First-principles data

Q: What does optB88-vdW give for CsK₃Li₂La₂Cl₁₂ (P-4m2) (remark: doubtful: it includes the strain energy of another functional's geometry)?
A: The mixing energy relative to Cs₂LiLaCl₆ and K₂LiLaCl₆ in the Fm-3m structure is 0.554 meV/atom.

Task: estimate the HSE06+D3(BJ)-ATM result for Cs2TiBrI5 (I4mm).
Answer: calculated energy band gap 1.62 eV

Q: What does optB88-vdW give for Sc₃Ga₂B₄Al₃N₁₂ (P3) (remark: doubtful: it includes the strain energy of another functional's geometry)?
A: The ΔHf is -1.27 eV atom⁻¹.

Q: What does PW91 give for phosphorus replacing tellurium (P_Te) in a sheet of PtTe₂ (4.17% P)?
A: The total magnetization of the cell is 0.996 Bohr magnetons and the maximum spin magnetic moment on a single atom is 0.157 Bohr magnetons.

Q: What does PBEsol give for phosphorus replacing nitrogen (P_N) (site 3 of 4) in Ta₃Mo₃N₄ (P4mm) (25% P)?
A: The cell length a is 3.029 Å, the c lattice constant is 13.75 Å, the average nearest-neighbor distance at the 6-coordinate dopant site is 2.597 Å and the relative variation of the volume per atom is 10.93 %.

Task: estimate the r²SCAN+D3(BJ) result for the (010) facet of VNbO₄ (P2₁/c) (4.7 Å film) (remark: doubtful: it includes the strain energy of another functional's geometry).
Answer: specific surface energy 1.25 J m⁻²

Q: What does PBEsol give for a free-standing 2D crystal of HfS₂?
A: The cell length a is 3.590 Å, the mean nearest-neighbour (NN) spacing is 2.527 Å, the thickness between the outermost atoms is 2.890 Å and the mean interatomic distance between sulfur and its 3 nearest neighbouring atoms is 2.527 Å.

Task: estimate the PBEsol result for tin replacing indium (Sn_In) in InGaMgO₄ (R3m) (1 in 4).
Answer: calculated largest energy gap near the Fermi level 1.784 eV and calculated energy of the lowest unoccupied state relative to the highest occupied state 0.000 eV

Q: What does r2SCAN give for the (001) surface of MgO (Fm-3m) (6.3 Å film)?
A: The electron affinity (EA) is 1.30 eV.
In the lab, MgO (Fm-3m) shows an electron affinity of 1 eV.

Task: estimate the r2SCAN result for Ti₂WVO₈ (Cm).
Answer: mean density of states in a window of roughly ±0.4 eV centred on EF 0.282 states/eV per atom, spin polarization P close to the Fermi level 50.35 % and maximum spin magnetic moment on a single atom 1.449 Bohr magnetons

Q: What does PBE give for Hf₄ZrTiN₄ (Pm)?
A: The average volume per atom is 13.6 A^3/atom.

Q: What does LDA give for Ta₃CN₂ (R32)?
A: The mean density of states in a window of roughly ±0.4 eV centred on EF is 0.398 states/eV per atom, the highest Γ-point phonon frequency of the simulation cell is 672.3 cm⁻¹ and the mixing energy relative to TaN and TaC in the P-6m2 structure is -35.07 meV/atom.

Q: What does PBE+D3(BJ) give for a free-standing 2D crystal of HfSeTe (P-3m1) (2 layers)?
A: The cleavage energy Ecl is 0.50 J m⁻².

Q: What does PBEsol give for Na₄Sb₄Se₇S (R3m)?
A: The calculated energy band gap is 0.62 eV.

Task: estimate the LDA result for LiBiO₃ (R-3).
Answer: G_VRH 32.16 GPa, isotropic Young's modulus in the Voigt–Reuss–Hill (VRH) scheme 85.08 GPa, elastic modulus C11 176.6 GPa, elastic modulus C12 87.13 GPa, elastic modulus C13 35.11 GPa and elastic modulus C33 101.2 GPa

Q: What does PET-MAD-S 1.6 (machine-learned potential) give for CuPt-ordered In₂PAs?
A: The average volume per atom is 27.0 A^3/atom.

Task: estimate the PBE result for the (111) facet of AgCo₃ (Pm-3m) (4.3 Å film).
Answer: mean nearest-neighbour (NN) spacing 2.415 Å, vertical distance between the film's topmost and bottommost nuclei 2.847 Å and minimum nearest-neighbour distance 2.332 Å

Q: What does HSE06@PBE give for the (110) surface of zinc-blende SiGe (F-43m) (7.9 Å film, hydrogen-capped)?
A: The electron affinity (EA) is 3.08 eV.

Task: estimate the HSE06 result for the (110) surface of tetragonal zircon BiVO4 (I41/amd) (5.2 Å film).
Answer: calculated energy band gap 4.75 eV

Task: estimate the PBEsol result for TiGe (P6₃/mmc).
Answer: density of states at the Fermi level 0.252 states/eV per atom and ⟨vF⟩ 3.315 10⁵ m/s

Task: estimate the r2SCAN result for the (110) surface of FePtNi2 (Pmmm) (6.4 Å film) (remark: doubtful: it includes the strain energy of another functional's geometry).
Answer: specific surface energy 1.91 J m⁻²

Task: estimate the PBEsol result for ZrTiO₄ (Pmma).
Answer: cell length a 3.891 Å, b-axis length 3.876 Å and c lattice constant 10.14 Å

Task: estimate the optB88-vdW result for a film with its surfaces parallel to the (100) planes of SrZnPF (about 8 Å thick, with Ni for the outermost Zn).
Answer: calculated energy band gap 0.00 eV

Task: estimate the r2SCAN result for Si substituting for B in calcite-type InBO3 (R-3c) (1 in 8).
Answer: ΔE_sub 2.63 eV

Task: estimate the r2SCAN result for a film with its surfaces parallel to the (11-20) planes of YAlO₃ (about 8 Å thick (on the ordered crystal's own axes)).
Answer: ionization energy 6.75 eV

Q: What does LDA give for orthorhombic MgGeN2 (Pna21)?
A: The cell length a is 5.459 Å, the b-axis length is 6.566 Å and the c lattice constant is 5.135 Å.
Experimentally, it has a = 5.494, b = 6.611, c = 5.166 Å (wurtzite-derived orthorhombic, powder, on the paper's own axes).

Task: estimate the PBE result for Mg₄Zn₃O₇ (C2/m).
Answer: cell length a 9.609 Å, b-axis length 4.280 Å and c lattice constant 6.771 Å

Task: estimate the PBE0@PBE result for a (110) film of InN (about 11 Å thick, with B for the outermost In).
Answer: electron affinity (EA) 5.76 eV

Task: estimate the GLLB-SC result for Bi₃SbS₃Te₃ (Pm).
Answer: directional harmonic mean hole mass ⟨1/mh*⟩⁻¹ 0.237 m0

Q: What does PBE give for the (11-20) facet of Ag₃Al₄ (R3m) (5.8 Å film)?
A: The vacuum work function is 3.97 eV.

Task: estimate the LDA result for a sheet of BiSb3Se3Te3 (Cm) (1 layer) (remark: doubtful).
Answer: electron affinity (EA) 4.36 eV

Q: What does LDA give for a sheet of ZrTe2 (P-3m1) (5 layers)?
A: The mean density of states in a window of roughly ±0.2 eV centred on EF is 0.329 states/eV per atom.